Calculated properties

MnS<sub>2</sub>Zn in Cm, No. 8, under biaxial strain of +1% in the (001) plane, other dimensions fixed by RPBE => magnetization M 0.00 μB per atom
O<sub>2</sub>Ti in P3<sub>2</sub>21, No. 154 by PBEsol => calculated band-gap energy 3.39 eV [observed: O2Ti (phase not stated): band gap = 3.2 eV (bulk)]
BN, ultrathin sheet by PBEsol => ionisation energy 5.90 eV
La<sub>4</sub>O<sub>12</sub>TiV<sub>2</sub> in P1, No. 1 by PBE+U => magnetization M 0.00 μB per atom
NaLaTi2O6 in P4/mmm by r2SCAN (remark: doubtful) => electron band mass 0.66 m_e
SeSn, ultrathin sheet by LDA => reciprocal of the direction-averaged inverse hole effective mass 0.066 m_e, in-plane ⟨Y<sub>2D</sub>⟩ 56.14 N/m
Ba<sub>2</sub>HfO<sub>6</sub>Zr in P4/mmm, No. 123 by PBEsol => K<sub>0</sub> 168 GPa
In<sub>2</sub>N<sub>4</sub>ScY in Fmmm, No. 69, uniaxial ε_[010] = +3%, ε<sub>⊥</sub> = 0 by PBE => mean nearest-neighbour (NN) spacing 2.338 angstrom, shortest bond length from N to its first coordination sphere 2.325 angstrom, longest N bond length in the first coordination shell 2.589 angstrom
HfZr3C3N in R3m, +2.4% biaxial strain in the (0001) plane by MS2 => mean density of states in a window of roughly ±0.2 eV centred on E<sub>F</sub> 0.146 states/eV per atom
fcc Pd by rSCAN => C<sub>44</sub> 65.58 GPa, ν (Hill average) 0.395, longitudinal sound velocity v<sub>l</sub> (polycrystalline) 4.549 km/s, transverse sound velocity v<sub>t</sub> of the polycrystalline aggregate 1.893 km/s, θ<sub>D</sub> from the mean sound velocity 259.0 K [observed: C44 = 71.2 GPa (fcc, 0 K), Poisson's ratio = 0.39 (fcc), longitudinal speed of sound = 4540 m/s (fcc, 293 K), transverse speed of sound = 1900 m/s (fcc), Debye temperature = 275 K]
Zn2GaAl3O8 in Cm, +3% uniaxial strain along [010], other dimensions held by PBEsol => calculated band-gap energy 2.12 eV
anti-K2NiF4-type Ba<sub>4</sub>OSb<sub>2</sub>, uniaxial [110] strain of -3% by r2SCAN => volume per atom 36.0 Å³ per atom [observed: unstrained Ba4OSb2 (I4/mmm): volume = 33.55 Å³/atom (diffraction)]
Ca<sub>2</sub>N<sub>3</sub>V in C2/c, No. 15, +0.75% (001) biaxial strain by PBEsol => volume per atom 13.8 Å³ per atom [observed: unstrained Ca2N3V (C2/c): volume = 14.09 Å³/atom (293 K, diffraction)]
Al<sub>3</sub>GaIn<sub>4</sub>N<sub>8</sub> in P3m1, No. 156 by PET-OMAD-S (machine-learned potential) => lowest Γ-point phonon frequency excluding acoustic modes (imaginary reported as negative) 43.19 cm⁻¹
Ir<sub>4</sub>Nb<sub>3</sub>Si<sub>4</sub>W in Pm, No. 6 by vdW-DF (remark: doubtful: the average over energy may be far from the value at the Fermi level itself, and can even change the other way) => mean density of states in a window of roughly ±0.4 eV centred on E<sub>F</sub> 0.457 states/eV per atom
Sr5MoV4O15 in C2/m by r2SCAN => magnetization M 0.24 μB per atom
Fe in Fm-3m, No. 225 by PET-OMat-S (machine-learned potential) => arithmetic mean of the Voigt and Reuss shear moduli 99.55 GPa, modulus of elasticity (Hill average) 227.8 GPa, C<sub>11</sub> 166.4 GPa, C<sub>12</sub> 76.92 GPa, C<sub>44</sub> 168.6 GPa, ν (Hill average) 0.144 [observed: Fe (Im-3m): shear modulus = 81 GPa (298 K), Young's modulus = 211 GPa (electrolytic iron); Fe (bcc, Im-3m): Poisson's ratio = 0.293]
ilmenite-type LiNbO<sub>3</sub> in R-3, No. 148, at 12 GPa by PBE => calculated smallest direct gap 3.937 eV [observed: LiNbO3 (R3c) at ambient pressure: smallest direct gap = 3.9 eV (single crystal, 298 K, direct transition)]
WMo3Se2Te6 in P3m1 by rev-vdW-DF2 => volume per atom 24.1 Å³ per atom
B<sub>4</sub>ThV in Cmmm, No. 65 by PBEsol => mean density of states in a window of roughly ±0.4 eV centred on E<sub>F</sub> 0.268 states/eV per atom, arithmetic mean of the Voigt and Reuss shear moduli 193.3 GPa, modulus of elasticity (Hill average) 450.8 GPa, ν (Hill average) 0.166, longitudinal sound velocity v<sub>l</sub> (polycrystalline) 7.565 km/s, transverse sound velocity v<sub>t</sub> of the polycrystalline aggregate 4.787 km/s
hexagonal VReSe4 in P-6m2 by r2SCAN+rVV10 => mean density of states in a window of roughly ±0.2 eV centred on E<sub>F</sub> 0.556 states/eV per atom, electron spin polarization in an energy window around E<sub>F</sub> 13.67 %, largest on-site spin moment 0.914 μ_B
ordered Sn<sub>0.25</sub>Si<sub>0.25</sub>Ge<sub>0.5</sub> in P3m1, No. 156 by PBEsol => lattice parameter a 4.115 angstrom, unit-cell edge length c 13.53 angstrom, mass density 4.888 g cm⁻³, mean nearest-neighbour (NN) spacing 2.473 angstrom
SnTe<sub>4</sub>Zr, ultrathin sheet, biaxial strain ε<sub>∥</sub> = -2% by PBE => WF 5.13 eV
F<sub>6</sub>LiScTl<sub>2</sub> in Fm-3m, No. 225, at 6 GPa by MACE-MPA-0 (machine-learned potential) => volume per atom 13.8 Å³ per atom
O<sub>4</sub>SiTi in P2, No. 3, uniaxial [010] strain of -2.4% by r2SCAN => lattice parameter a 5.262 angstrom, unit-cell parameter b 9.229 angstrom, unit-cell edge length c 5.901 angstrom, mass density 2.433 g cm⁻³, mean nearest-neighbour (NN) spacing 1.683 angstrom, shortest bond length from O to its first coordination sphere 1.614 angstrom
TaNb2P3 in I4/mmm by RPBE (remark: doubtful: it includes the strain energy of another functional's geometry) => heat of formation -0.55 eV atom⁻¹
Al<sub>5</sub>Nb in P6<sub>3</sub>22, No. 182, uniaxial [0001] strain of +0.8% by PET-MAD-S 1.6 (machine-learned potential) => lowest Γ-point phonon frequency excluding acoustic modes (imaginary reported as negative) 121.6 cm⁻¹
ClCsHK in P4mm, No. 99, uniaxial ε_[001] = +2.4%, ε<sub>⊥</sub> = 0 by PBEsol (remark: doubtful) => reciprocal of the direction-averaged inverse hole effective mass 1.132 m_e
BiIW in P-6m2, No. 187, at 1 GPa by LDA => mean density of states in a window of roughly ±0.2 eV centred on E<sub>F</sub> 0.940 states/eV per atom
Be<sub>2</sub>BiI in P3m1, No. 156 by PET-OMat-S+D3(BJ) (machine-learned potential) => heat of formation 0.28 eV atom⁻¹
C<sub>3</sub>Si<sub>3</sub>Sn<sub>2</sub> in Cm, No. 8 by r2SCAN => mean bond length between the C site and its 4 nearest neighbours 1.997 angstrom
CaCdZnSe3 in P3m1 by HSE06@PBE => calculated smallest direct gap 1.858 eV